Simulation summary

Within EAM (force field), C11b TaNi2 (external pressure of 9 GPa) (remark: doubtful: it relaxed to a cell whose proportions differ from the given one's by over 8%) is found to have a volume of 11.9 Å³ per atom. As measured, TaNi2 (I4/mmm) at ambient pressure has a volume of 13.23 Å³/atom (diffraction). cubic perovskite cesium thallium trichloride [Fm-3m, #225] ([111] axis strained uniaxially by -3%) was studied in DFT-LDA, where its volume equals 31.5 Å³ per atom. Within DFT (PBE), K2TaBiO6 [P4/mmm] (at 10 GPa) is found to have a volume of 13.2 Å³ per atom. hexagonal Au2Ge [P63/mmc, #194] was studied in DFT (PBEsol), where its volume equals 17.6 Å³ per atom. CsCl-type AuZn was studied in WC, where its volume equals 15.3 Å³ per atom. In experiments on AuZn (Pm-3m), the volume is 16.23 Å³/atom (diffraction). Within DFT (PBE), tetragonal ordered Ga0.8Al0.2Sb [I-4m2, #119] is found to have a volume of 30.1 Å³ per atom. In [Pm-3m] was studied in DFT (PBE), where its volume equals 29.6 Å³ per atom. When In (I4/mmm) is measured, the volume is 25.49 Å³/atom (diffraction). Within PET-OMat-S (machine-learned potential), ZnSnN2 [P-4m2] is found to have a volume of 13.9 Å³ per atom. InGa3N4 [Pm] (+2% uniaxial strain along [010]) was studied in PET-OMAD-S (machine-learned potential), where its volume equals 12.5 Å³ per atom. tetragonal Li3La [P4/mmm, #123] was studied in DFT (PBEsol), where its volume equals 26.0 Å³ per atom. Within PET-OMat-S (machine-learned potential), θ-tantalum nitride [P-6m2, #187] ([0001] axis strained uniaxially by +3.6%) is found to have a volume of 11.2 Å³ per atom. Measurements on unstrained TaN (P-6m2) find a volume of 10.78 Å³/atom (diffraction). rutile (titanium dioxide) (ε_biax = +0.75% in the (001) plane) was studied in MACE-MPA-0+D3(BJ) (machine-learned potential), where its volume equals 10.6 Å³ per atom. When unstrained TiO2 (P42/mnm) is measured, the volume is 10.41 Å³/atom (diffraction).